## HfTaC2 [P4/mmm]
DFT-PBEsol results
remark: doubtful
energy relative to the composition-weighted average of TaC and HfC in their Fm3̄m forms: -28.26 meV/atom

## ZrHfC2 [P-6m2]
DFT-PBEsol results
remark: without LO-TO splitting
highest phonon wavenumber at q = 0 (without LO–TO splitting): 637 cm^-1

## delafossite copper indium oxide [#166], at 1.5 GPa
DFT (LDA) results
volume: 13.1 Å³/atom
measured: CuInO2 (R-3m) at ambient pressure: volume = 13.60 Å³/atom (diffraction)

## wurtzite boron nitride, at 5 GPa
DFT-PBEsol results
volumetric strain: -1.260 %

## MnP-type platinum silicide
DFT-PBEsol results
density: 12.48 g/cm3
average nearest-neighbour interatomic distance: 2.420 angstrom
cell parameter a: 5.578 angstrom
cell parameter along the b axis: 3.603 angstrom
c: 5.908 angstrom
average distance from the Pt site to its 10 nearest neighbors: 2.663 angstrom
measured: density = 12.394 g/cm³ (MnP type, X-ray density), a = 5.577, b = 3.587, c = 5.916 Å (diffraction, on the paper's own axes)

## LiMg2Ag3 [P-3m1]
PW91 results
DOS near E_F (about ±0.4 eV): 0.301 states/eV per atom

## SrPbMo₂O₈ [#82]
DFT-PBEsol results
density: 5.842 g/cm3
average nearest-neighbour interatomic distance: 1.912 angstrom
cell parameter a: 5.412 angstrom
c: 11.93 angstrom
average distance between Sr and its 8 nearest neighbours: 2.583 angstrom
average distance between Pb and its 8 nearest neighbours: 2.601 angstrom

## ordered Cs₀.₇₅Rb₀.₂₅I [#221]
PBEsol0 results
remark: doubtful: it includes the strain energy of another functional's geometry
energy relative to the composition-weighted average of RbI and CsI in their Fm3̄m forms: 6.379 meV/atom

## AlBNP [#156]
rSCAN results
directionally averaged hole effective mass (harmonic mean): 0.374 m_e

## ScPb₃S₄ [#221]
DFT (LDA) results
volume: 23.1 Å³/atom

## L21 NbRu₂Al
MS2 results
DOS near E_F (about ±0.2 eV): 0.046 states/eV per atom

## ZrW3Al2C2 [P3m1]
PET-OMat-S (machine-learned potential) results
shear modulus (VRH average): 94.28 GPa
E_VRH: 240.6 GPa
elastic tensor component C11: 285.0 GPa
elastic tensor component C12: 101.5 GPa
elastic tensor component C13: 140.1 GPa
elastic tensor component C33: 277.3 GPa